Within DFT-PBE, O₆Sc₃Y (R3) is found to have a CBM effective mass of 1.66 m₀.

Ba₃Mn₂O₈ (R-3m) (+1.5% uniaxial strain along [0001]) was studied in SevenNet-l3i5 (machine-learned potential), where its energy difference ΔE with respect to the unstrained lattice equals 0.976 meV/atom and its uniaxial normal stress (compression negative) equals 1.288 GPa.

In the lab, SSeW (P3m1) shows an optical gap of 1.9 eV (film, 1 layer, 0 K, photoluminescence). Within HSE06@PBE, SSeW (P-3m1) (-1% biaxial strain in the (0001) plane) is found to have a calculated bandgap energy of 0.7 eV.

Li₈S (Immm) was studied in DFT-PBEsol, where its ΔE_f equals -0.3 eV/atom.

As₄In₆PSb (Pm) was studied in PET-OMAD-S+D3(BJ) (machine-learned potential), where its bulk elastic modulus equals 57 GPa.

A two-dimensional crystal of SeSn₂Te was studied in MS2, where its ionization potential equals 4.1 eV.

Within Vashishta (force field), alpha-cristobalite SiO2 (P41212) is found to have a relative energy vs. the P6522 polymorph of -44.09 meV/atom.

Within rVV10, CrSe2 (P-3m1) (+3% uniaxial strain along [11-20]) is found to have an average transverse strain of -0.884 %.

Within PBE+rVV10L, GaGe₂SbTe₅ (P3m1) (+2% biaxial strain in the (0001) plane) is found to have an energy difference ΔE with respect to the unstrained lattice of 4.323 meV/atom and an average in-plane stress (σ_xx + σ_yy)/2 (tensile > 0) of 1.239 GPa.

BIn₂Sb₃ (I-4m2) was studied in DFT-PBEsol, where its ΔE_f equals 0.3 eV/atom.

OTeZr (I-4m2) was studied in SevenNet-0 (machine-learned potential), where its mean atomic volume equals 23 Å³/atom.

Within optB86b-vdW, Pt₄YZr (F-43m) (at 15 GPa) is found to have a density of states N(E) averaged over approximately E_F ± 0.2 eV of 0.587 states/eV per atom.